Calculated properties

formula; symmetry; system; method; remark; electron affinity [eV]; expt.
(001)-oriented silicon surface; C2/m, monoclinic; H-capped slab of thickness 17.3 Å; HSE06@PBE; -; 3.80; -
ordered AlTe0.5Se0.5; R3m, rhombohedral; ultrathin sheet, 1-layer-thick film; PBE+SOC; doubtful; 3.60; -
(001)-oriented beta-GaAlO3 surface; -; 16.7 Å slab; PBE; -; 4.70; -
(110)-oriented cubic indium(III) phosphide surface; F-43m, cubic; 8.3 Å slab; PBEsol; -; 3.96; electron affinity = 4.4 eV ((110) face, derived from the photoelectric threshold)
(100)-oriented RbAuI3 surface; C2/m, monoclinic; 11.7 Å slab; HSE06@PBE; -; 4.35; -
AlBN2; -; ultrathin sheet; rSCAN; -; 1.74; -
(11-20)-oriented SrZrBi2 surface; R-3m, rhombohedral; 4.3 Å slab; PBEsol; -; 3.47; -
Si3H; -; sheet; PBEsol; -; 3.82; -
(11-20)-oriented SnSi2Ge3 surface; P3m1, trigonal; H-capped slab of thickness 8.1 Å; PBEsol; -; 3.41; -
AlAs; -; (10-10) film, about 14 Å thick; PBEsol+D3; -; 3.96; -
(010)-oriented Li3Al2GaO6 surface; C2/m, monoclinic; 12.8 Å slab; r2SCAN; -; 2.08; -
BiSbSeTe2; R3m, rhombohedral; ultrathin sheet, 3-layer; HSE06@PBE; doubtful; 4.54; -
(001)-oriented rock-salt scandium mononitride surface; Fm-3m, cubic; 6.7 Å slab; PBE; -; 3.38; -
Al2In2BP5; Cm; (010) surface, 5.8 Å film; r2SCAN; -; 4.88; -
cassiterite (stannic oxide); -; (110)-oriented surface, 16.8 Å slab; PBEsol; -; 6.70; SnO2 (P42/mnm): electron affinity = 4.45 eV
orthorhombic germanium monoselenide; -; ultrathin sheet, 4-layer; rSCAN; -; 3.77; GeSe (Pnma): electron affinity = 4.27 eV (ionisation energy less the band gap)
γ-Y2Si2O7; P21/c; (010) surface, 10.8 Å film; PBEsol; -; 2.31; -
ZrSnS4; P2/m; sheet, 3 layers; r2SCAN+rVV10; -; 6.40; -
GaAlP2; -; (11-20) film, about 8 Å thick ({110} on the underlying cubic axes), with Sb for the outermost P; PBEsol; -; 4.17; -
BN; -; sheet; PBE; -; 1.16; -
(110)-oriented ZrSSe surface; Imma, orthorhombic; 8.0 Å slab; r2SCAN; -; 5.10; -
(010)-oriented bismuth selenoiodide surface; Pnma, orthorhombic; 6.3 Å slab; HSE06; -; 3.94; BiSeI (Pnma): electron affinity = 4.1 eV (film, UPS ionisation energy minus the measured optical gap)
hexagonal WO3; P6/mmm; (11-20) surface, 12.3 Å film; HSEsol; -; 6.48; WO3 (P21/c): electron affinity = 6.4 eV
ordered Sn0.75Si0.25S2; -; ultrathin sheet; PBE; -; 5.40; -